According to GGA-PBEsol, the (010) facet of ordered Hf$_{0.5}$Zr$_{0.5}$H$_{2}$ (C2/m) (7.0 Å thick film) (remark: doubtful: it includes the strain energy of another functional's geometry) has a specific surface energy of 2.01 J m⁻². At the HSE06@PBE level, the (0001) facet of ilmenite-type lithium niobate (9.5 Å thick film) shows a calculated band gap of 6.00 eV. In the lab, bulk LiNbO3 (trigonal, R3c) shows a band gap of 4.2 eV (single crystal). According to WC, the (11-20) surface of Zn2STe (R3m) (8.1 Å film) has an EA of 3.58 eV. At the HSE06+D4 level, the (11-20) surface of Ga2In3As5 (R3m) (8.4 Å film) shows an IP of 5.33 eV. According to LDA, indium incorporated on the zinc sublattice (InZn) in PdZnAl$_{4}$ (R$\bar{3}$m) (1-in-4 replacement) has a density of electronic states g(E) within roughly 0.4 eV on either side of the Fermi level of 0.310 states/eV per atom. At the GGA-PBEsol level, carbon incorporated on the nitrogen sublattice (CN) (site 3 of 4) in Hf$_{8}$N$_{5}$ (P$\bar{4}$m2) (1-in-10 replacement) shows an energy of substitution of 1.88 eV. At the PET-OMat-S+D3(BJ) (machine-learned potential) level, ordered CdS$_{0.5}$Se$_{0.5}$ (P$\bar{4}$m2) shows a bulk modulus K of 54 GPa. At the HSE06@PBE level, the (100) surface of Ga2AlSb3 (I-4m2) (4.4 Å film) shows a calculated band gap of 1.59 eV. According to PBE+rVV10L, an isolated sheet of orthorhombic germanium selenide (2-layer) has an EA of 3.58 eV. In the lab, GeSe (Pnma) shows an electron affinity of 4.27 eV (ionisation energy less the band gap). According to GGA-PBE, Sr2HfZrO6 (C2/m) (remark: doubtful) has a hole effective mass m$_{h}$* harmonically averaged over directions of 2.250 m_e. At the SevenNet-0 (machine-learned potential) level, the neutral copper interstitial (Cu$_{\mathrm{i}}$) in Ge$_{5}$Si$_{7}$ (Cm) (24-atom supercell, Ge-rich conditions) shows an E$_{f}$ of 0.68 eV. At the PBE+D3 level, an isolated sheet of 4H-tin disulfide (P6$_{3}$mc) (1L) (remark: doubtful: it includes the strain energy of another functional's geometry) shows a formation energy from the elements of -0.32 eV per atom. At the GGA-PBE level, Zr$_{5}$Be (R32) (remark: doubtful: the cell and its end members may not have kept one structure) shows an enthalpy of mixing ΔH$_{mix}$ with respect to pure P63/mmc beryllium and P63/mmc zirconium of 115.9 meV atom⁻¹. According to GGA-PBE, a neutral Sr vacancy in double perovskite Sr2AlTaO6 (Fm-3m) (40-atom cell, from the pure elements) (remark: doubtful: it includes the strain energy of another functional's geometry) has an E$_{f}$ of 8.07 eV. At the r²SCAN level, the (110) facet of 3C-gallium phosphide (11.5 Å thick film) shows an EA of 4.16 eV. Experiment gives it an electron affinity of 3.74 eV ((110) face, photoemission ionisation energy less the band gap). At the PBE+U level, V substituting for Ti in SrTiO3 (Cm) (under +0.75% of biaxial strain in the (11-20) plane, 16.7% V) (remark: doubtful) shows a calculated widest DOS gap near the Fermi level E$_{F}$ of 1.077 eV. In the lab, undoped SrTiO3 (cubic perovskite, Pm-3m) shows a band gap of 3.3 eV (indirect, approximate). According to r2SCAN+rVV10, bismuth incorporated on the sulfur sublattice (BiS) (site 1 of 3) in TaMoS$_{3}$Se (P3m1) (1-in-12 replacement) has a density of electronic states g(E) within roughly 0.4 eV on either side of the Fermi level of 0.266 states/eV per atom. According to r²SCAN, tantalum incorporated on the hafnium sublattice (TaHf) (4-fold site) in ordered Hf$_{0.75}$Ti$_{0.25}$O$_{2}$ (Fmm2) (1-in-6 replacement) has a net μ$_{spin}$ per cell of 1 Bohr magnetons and a maximum local spin moment of 0.442 Bohr magnetons. According to rev-vdW-DF2, the neutral germanium vacancy (VGe) in GeSb$_{2}$S$_{4}$ (R3m) (simulation box of 28 atoms) has a calculated widest DOS gap near the Fermi level E$_{F}$ of 0.243 eV and a calculated HOMO-LUMO gap of 0.243 eV. According to GGA-PBEsol, the (11-20) surface of Ga3AlPAs3 (R3m) (6.0 Å film) has an IP of 5.19 eV. At the GGA-PBEsol level, the (100) surface of PbS2 (I4/mcm) (12.1 Å film) shows a ⟨d$_{NN}$⟩ of 2.373 Å, a slab thickness between the outermost nuclei of 10.37 Å and a shortest interatomic distance d$_{min}$ of 2.068 Å. At the r²SCAN level, an isolated sheet of ScGe$_{2}$SbS$_{5}$ (P3m1) (1L) (remark: doubtful) shows an EA of 5.55 eV. At the rev-vdW-DF2 level, famatinite Cu$_{3}$SbS$_{4}$ (I$\bar{4}$2m) shows a density of electronic states g(E) within roughly 0.4 eV on either side of the Fermi level of 0.299 states/eV per atom. At the r2SCAN+rVV10 level, an isolated sheet of SnSTe (P3m1) (2-layer) shows a WF of 5.71 eV.